Simulation summary

Task: estimate the r2SCAN result for monoclinic mercuric telluride in Cm.
Answer: mean atomic volume 35.6 A^3/atom
As measured, HgTe (F-43m) has a volume of 34.01 Å³/atom (diffraction).